Simulation summary

At the r2SCANh level, BiAs (R3m) shows a theoretical band gap E_g of 0.13 eV.
At the GW (G₀W₀@r2SCAN) level, GaP (start: r²SCAN) shows a theoretical band gap E_g of 2.42 eV. When GaP (F-43m) is measured, the band gap is 2.26 eV (approximate).
According to HSE06 hybrid DFT, ZrHg7As16 (C2) has a theoretical band gap E_g of 0.00 eV.
According to DD-r2SCANH with spin-orbit coupling, PtC8S4F12 (P21/c) has a theoretical band gap E_g of 2.60 eV.
According to HSE06 hybrid DFT, skippenite (Bi2TeSe2) (R-3m) has a theoretical band gap E_g of 1.01 eV. In the lab, Bi2TeSe2 (alloy, R-3m) shows a band gap of 0.25 eV (ARPES at 10-80 K).
According to G0W0 with spin-orbit coupling, GeSbSe (C2/m) has a theoretical band gap E_g of 0.71 eV.
According to HSE06 hybrid DFT, Ba3WN4 (Pbca) has a theoretical band gap E_g of 2.94 eV.
At the HSE06 hybrid DFT level, KLaTe2 (R-3m) shows a theoretical band gap E_g of 2.25 eV.